DFT results

InB4Sb5 [Imm2], (100)-oriented surface, d_slab = 3.7 Å
functional: DFT (PBEsol)
IP: 5.0 eV

Rb2CuTaSe4 [Fddd], (010) surface, 17.3 Å film
functional: HISS
IP: 5.3 eV

alpha-V2O5 [Pmmn], (100) surface, 7.1 Å film
functional: DFT (r2SCAN)
IP: 8.0 eV

CaLa2ZrO6 [R-3], (11-20) surface, 6.0 Å film
functional: hybrid DFT (HSE06)
IP: 6.1 eV

PbSn4S5 [I4], (100)-oriented surface, d_slab = 18.3 Å
functional: MS1
IP: 4.5 eV

Sr5Se4Te [I4/m], (100)-oriented surface, d_slab = 19.9 Å
functional: hybrid DFT (HSE06)
IP: 4.9 eV

CsTlTe [P3m1], (11-20) surface, 14.9 Å film
functional: hybrid DFT (HSE06)
IP: 3.2 eV

Ag2TeS3 [Cc], (010)-oriented surface, d_slab = 11.4 Å
functional: PBEsol+D3
IP: 5.1 eV

TiSn4S5Se5 [Cm], free-standing 2D crystal, 1-layer
functional: r²SCAN+rVV10
remark: doubtful
IP: 6.2 eV

AgHg2AlS4 [I-42m], (100)-oriented surface, d_slab = 8.6 Å
functional: hybrid DFT (HSE06)
IP: 6.9 eV

CaTiF6 [Fm-3m], (001) surface, 12.3 Å film
functional: DFT (PBEsol)
IP: 9.3 eV

GaN (gallium mononitride), (110) slab, t ≈ 8 Å, outermost Ga atoms replaced with Sc
functional: DFT (LDA)
IP: 3.1 eV

Cu2GeSSe2 [Cmc2_1], (100)-oriented surface, d_slab = 5.8 Å
functional: HSEsol+SOC
IP: 5.9 eV

InGa5Te4S2 [Cm], free-standing 2D crystal, 1-layer
functional: BEEF-vdW
remark: doubtful
IP: 5.6 eV

YAsSe [Pnma], (010)-oriented surface, d_slab = 3.9 Å
functional: HSE12s
IP: 5.6 eV

AgSCO3F3 [R-3], free-standing 2D crystal, 1-layer
functional: HSE06+D3(BJ)
IP: 8.1 eV

SrGeF6 [Fm-3m], (110) surface, 5.9 Å film
functional: DFT (r2SCAN)
IP: 8.9 eV

CaZrO3 [R3c], (11-20) surface, 8.4 Å film
functional: MS1
IP: 6.0 eV

ScNbN2 [P6_3/mmc], (11-20)-oriented surface, d_slab = 7.6 Å
functional: hybrid DFT (HSE06)
remark: doubtful: the k-points may have missed a band edge, or a crossing of bands
IP: 3.4 eV

Al2B3P4As [R3m], (11-20)-oriented surface, d_slab = 6.9 Å
functional: DFT (PBEsol)
IP: 5.4 eV

RbICl [P-1], (100) surface, 4.6 Å film
functional: r²SCAN+D3(BJ)-ATM
IP: 5.7 eV

BaAl2S4 (barium aluminum sulfide), (100) slab, ~8 Å thick, indexed on the ordered crystal's axes, outermost S replaced by Se
functional: hybrid DFT (HSE06)
IP: 6.8 eV

TmSeO3Cl [Pnma], (010) surface, 6.9 Å film
functional: DFT (PBEsol)
IP: 6.8 eV

AcOBr (actinium oxybromide) [P4/nmm], (100)-oriented surface, d_slab = 10.7 Å
functional: r²SCAN+D3(BJ)-ATM
IP: 5.5 eV

In2GaAlSe6 [C2/c], (110)-oriented surface, d_slab = 8.7 Å
functional: DFT (PBEsol)
IP: 5.8 eV

SbAlTe3 [P21/m], (010) surface, 4.0 Å film
functional: DFT (PBEsol)
IP: 5.5 eV

AgBSe2, aluminum at the boron position in a sheet, substituted fraction x = 1/8
functional: hybrid DFT (HSE06)
remark: doubtful
IP: 6.1 eV

SnS (stannous sulfide) [I4/m], (100)-oriented surface, d_slab = 16.6 Å
functional: rev-vdW-DF2
IP: 5.3 eV
lab value: SnS (Pnma): ionisation energy 4.71 eV (single crystal, (100) face, XPS valence band edge and secondary electron cutoff)

KLiS, (100) slab, ~13 Å thick
functional: HISS+SOC
IP: 5.0 eV

CsVMo2O8 [P-3m1], (10-10)-oriented surface, d_slab = 4.9 Å
functional: DFT (r2SCAN)
IP: 5.5 eV

KAl2NbO6 [C2/c], (001)-oriented surface, d_slab = 8.5 Å
functional: TASK
IP: 6.1 eV

Ga3AlPSb3 [P3m1], (11-20)-oriented surface, d_slab = 10.5 Å
functional: DFT (LDA)
IP: 4.9 eV